Computed values

Crystal  Symmetry  System  Method  Result  experiment
BiIrTe  P213  -  r²SCAN  elastic shear modulus 75 GPa; Young modulus 185 GPa  -
Ca2Ir2PtSi5  Ibam  spin polarization neglected  r²SCAN  formation energy from the elements -0.83 eV atom⁻¹  -
LiMgIrSn  F-43m  -  r²SCAN  density 8.78 g/cc; energy relative to competing phases -47 meV per atom; cohesive energy (E_coh) 3.91 eV atom⁻¹; total DOS at the Fermi energy 0.40 per eV per atom  -
Li2BaSnS4  I-42m  -  r2SCAN, static, by perturbation theory  static powder SHG coefficient 6.93 pm/V; largest zero-frequency second-harmonic coefficient d for co-polarized fields 9.47 pm/V  -
Li2MgTiO4  P4/nmm  -  PBE  volume per atom 9.1 A^3/atom  -
PdTeSe  P3m1  -  r2SCAN+rVV10  magnetization M 0.00 μ_B/atom  -
Fe2CrO3F3  P-3  -  r2SCAN+U  formation energy from the elements -2.25 eV atom⁻¹  -
YB2C2  P4/mbm  temperature: 2400  PET-MAD, by classical dynamics  mean linear thermal expansion coefficient from 300 to 2400 K by molecular dynamics with a universal interatomic potential 7.7 ppm/°C  -
NaPF6  R-3  -  G0W0 from r2SCAN, before the exciton  computed G₀W₀ quasiparticle gap (excitonic effects neglected) 13.65 eV  -
LiAsSe2  Cc  -  PBE  density 4.39 g/cc; energy relative to competing phases -8 meV per atom; cohesive energy (E_coh) 3.02 eV atom⁻¹  -
iron trichloride (FeCl3)  C2/c  -  r2SCAN+U+rVV10  volume per atom 24.2 A^3/atom  FeCl3 (R-3): volume = 23.12 Å³/atom (diffraction)
Re2Rh2Ir  R3m  -  r²SCAN  formation energy from the elements -0.14 eV atom⁻¹  -